We ran MACE-MPA-0 (machine-learned potential) on Cr2Pd3Pt3 in Fmmm, #69 (remark: not the ground state) and found that its bulk modulus B is 202 GPa. We ran DFT (PBEsol) on AgBi2Pd9 in P4/mmm, #123 and found that its cell volume per atom is 16.2 Å^3/atom. We ran DFT (r2SCAN) on ZnSc2GeN4 in I-42m and found that its harmonic average of the effective mass of holes over crystal directions is 2.775 m_e. As measured, AsSb (R3m) has a band gap of 0 eV (metallic, no gap). When AsSb in Fm-3m, #225 is calculated with LDA (VWN), the calculated E_g is 0.00 eV. When Ta5W3 in P4/mmm, #123 (-2.4% strain along the [001] axis, no transverse cell relaxation) is calculated with DFT (r2SCAN), the density of states N(E) averaged over approximately E_F ± 0.2 eV is 0.841 states/eV per atom, the ΔE vs. the undeformed cell is 10.63 meV/atom and the σ_uniaxial (tensile > 0) is -8.527 GPa. We ran DFT (PBEsol) on Co2Sn3 in P-4c2, #116 ((001) biaxial strain, ε = +2%) and found that its cell length a is 6.150 angstrom, its c-axis length is 9.457 angstrom, its D_calc is 8.803 g/cm³, its mean distance to the closest neighbouring atom is 2.544 angstrom, its d_min(Co–first shell) is 2.537 angstrom and its maximum first-shell Co–neighbour separation r_max is 2.745 angstrom. When C2N2TiW3 in P3m1, #156 (same cell size and shape as CrW3C2N2) is calculated with AM05, the net spin moment is 0.00 Bohr magnetons per atom. When Al2C3Nb2 in C2/m, #12 is calculated with PET-MAD-S 1.6 (machine-learned potential), the polycrystalline shear modulus in the Voigt-Reuss-Hill approximation is 120.7 GPa, the modulus of elasticity (Hill average) is 299.1 GPa, the ν (Hill average) is 0.239, the longitudinal sound velocity v_l (polycrystalline) is 7.961 km s⁻¹, the polycrystalline shear wave velocity is 4.660 km s⁻¹ and the Debye temperature Θ_D from the average sound velocity is 676.2 K. When AgCoPt4Ru2 in P4/mmm, #123 is calculated with PET-OMat-S (machine-learned potential), the ΔH_f is 0.15 eV per atom. We ran OFR2 on Mn3FePd2 in P4/mmm and found that its density of states N(E) averaged over approximately E_F ± 0.2 eV is 0.656 states/eV per atom, its electron spin polarization in an energy window around E_F is 24.36 % and its highest spin moment of any atom is 3.880 μB. We ran hybrid DFT (HSE06) on Cl6GaRu in R-3, #148 and found that its net spin moment is 0.12 Bohr magnetons per atom. When AlMo5W4 in P4/mmm, #123 is calculated with EAM (force field), the lowest zone-center optical phonon frequency (negative if imaginary) is 53.63 cm-1.